According to DFT-HSE06, a (100)-oriented film of Ni2InSn2 (thickness ≈ 9 Å, indexed as {100} in the underlying tetragonal cell, Sb substituted for the outermost Sn) has a calculated energy band gap of 0.00 eV.
According to DFT-PBEsol, Ge11Si (C2) has a calculated occupied-unoccupied gap of 0.131 eV.
At the PET-OMAD-S+D3(BJ) (machine-learned potential) level, Sr2TeH2 (I4/mmm) shows an enthalpy of formation of -1.13 eV atom⁻¹.
According to DFT-HSE06, a neutral B monovacancy in Nb5B2As (Fmmm) (32-atom supercell, referenced to the pure elements) (remark: doubtful: it includes the strain energy of another functional's geometry) has a formation enthalpy of 3.75 eV.
According to r²SCAN+D3(BJ), Bi substituting for Se (next to 3 Ta) in TaMoS3Se (P3m1) (1 in 6) has an energy of substitution of 2.00 eV.
At the DFT-PBEsol level, a (110)-oriented film of ordered CaSnAs0.5P0.5 (≈12 Å thick, Ca → Y substitution at the outermost Ca sites) shows an avg. NN distance rNN of 2.681 angstrom, a vertical height h between the lowest and highest atoms of 9.226 angstrom and a dNN between a substituted site and the rest of the film of 2.661 angstrom.
At the HISS level, a (001)-oriented surface of V2Pd5 (C2/c) (10.5-Å-thick slab) (remark: doubtful) shows a vacuum work function of 4.33 eV.
At the DFT (LDA) level, Sc2Cu2In (P4/mbm) shows a DOS within ~0.2 eV of EF of 0.786 states/eV per atom.
According to BLYP, the (101) surface of MgSc2Pd3 (P4/mmm) (9.3 Å film) (remark: doubtful: it includes the strain energy of another functional's geometry) has a surface formation energy of 1.15 J m⁻².
At the rVV10 level, a free-standing 2D crystal of ordered Sn0.5Ge0.5Se2 (C2/c) (thickness 1 layer) shows an ionization potential (IP) of 5.94 eV.
According to PET-OMat-S (machine-learned potential), Zn4InPbSi2As8 (Amm2) has a S-wave velocity of the polycrystalline material of 2.286 km/s and a ΘD (elastic) of 261.9 K.
At the DFT-r2SCAN level, a neutral Se vacancy (site 1 of 3) in Pb6Se5Te (Pmmm) (24-atom cell) shows a mean outward displacement of first-shell atoms from the defect site of -0.079 angstrom and a maximum host-atom displacement of 0.132 angstrom.
At the PET-OMat-S (machine-learned potential) level, Ta3Re3S11Cl (P-1) (long dopant–dopant distance) (remark: doubtful: it includes the strain energy of another functional's geometry) shows a defect–defect interaction energy (negative if attractive) of -0.088 eV.
According to r²SCAN+rVV10, the (100) surface of Rb2MgCl2Br2 (I4/mmm) (12.5 Å film) (remark: doubtful: it includes the strain energy of another functional's geometry) has a surface formation energy of 0.31 J m⁻².
According to DFT-HSE06, F substituting for Si in FeSi-type RuSi (P213) (1 in 16) has a calculated max. energy gap near EF of 0.440 eV and a calculated occupied-unoccupied gap of 0.000 eV. Experiment gives undoped RuSi (P213) a band gap of 0.31 eV (activated resistivity).
According to TASK, a neutral Al-on-As antisite (next to 1 Al, 1 As and 2 In) in ordered In0.5Al0.5As (Amm2) (supercell size: 48 atoms) has a DOS within ~0.4 eV of EF of 0.232 states/eV per atom.
At the DFT-PBEsol level, the (100) surface of MnCoGa (I4mm) (5.9 Å film) shows a surface formation energy of 2.08 J m⁻².
According to r²SCAN+rVV10, Ru substituting for Mn (site 2 of 2) in MnP4 (Cc) (1 in 8) has a total spin moment ms of the cell of 1 μ_B and a largest atomic spin magnetic moment of 0.856 μ_B.
According to SevenNet-l3i5 (machine-learned potential), a substitutional Al impurity at the Co site in a sheet of CoPtSe4 (1-in-6 replacement) has an energy of substitution of -1.45 eV.
At the DFT-r2SCAN level, La8P4Se3 (C2/m) shows an enthalpy of formation of -1.91 eV atom⁻¹.
According to SCAN+rVV10, LiRuO3 (C2/m) has a DOS within ~0.4 eV of EF of 0.430 states/eV per atom.
At the SCAN+rVV10 level, ordered Zn0.75Cd0.25S (Pm) (remark: doubtful: it includes the strain energy of another functional's geometry) shows an enthalpy of formation of -0.91 eV atom⁻¹.
According to DFT-HSE06, a neutral Cs monovacancy in CsRbAg2HfSe4 (P2) (36-atom supercell, referenced to the pure elements) (remark: doubtful: it includes the strain energy of another functional's geometry) has a formation enthalpy of 3.47 eV.
At the DFT-r2SCAN level, Ge substituting for Sb (site 1 of 2) in Al5PSb2As2 (P1) (1 in 6) shows a calculated max. energy gap near EF of 0.810 eV and a calculated occupied-unoccupied gap of 0.000 eV.
At the DFT (LDA) level, Y3Sc3RhPbSi (P-6) (remark: doubtful: it includes the strain energy of another functional's geometry) shows an enthalpy of formation of -0.64 eV atom⁻¹.
According to DFT-PBEsol, ZrRuAl (Cmcm) has a DOS within ~0.2 eV of EF of 0.569 states/eV per atom, an arithmetic mean of the Voigt and Reuss shear moduli of 70.56 GPa, a VRH Young's modulus of 185.4 GPa, a Hill-averaged Poisson ratio of 0.314, an aggregate compressional wave velocity VP of 6.001 km/s and a S-wave velocity of the polycrystalline material of 3.127 km/s.
At the AM05 level, ZrCr3Mo3P4 (P-6m2) shows a magnetic moment of 0.00 μB/atom.
At the N12 level, Rh3Pt5 (I4/mmm) shows a DOS within ~0.4 eV of EF of 1.662 states/eV per atom.
According to DFT (LDA), the (110) surface of Ba2Cd (I4/mmm) (17.8 Å film) has a vacuum work function of 2.72 eV.
At the mBEEF level, PbTi2O5 (Pmmn) (remark: doubtful: it includes the strain energy of another functional's geometry) shows an enthalpy of formation of -2.83 eV atom⁻¹.
At the DFT-HSE06 level, CoAsS (P213) shows a calculated energy band gap of 1.75 eV. Experiment gives CoAsS (cobaltite, Pca21) a band gap of 0.6 eV (298 K).
According to DFT-HSE06, a (110)-oriented surface of Co4PtAl5 (P4/mmm) (5.9-Å-thick slab) (remark: doubtful: the run may have ended in a false, metastable or unconverged electronic or spin state) has a vacuum work function of 4.64 eV.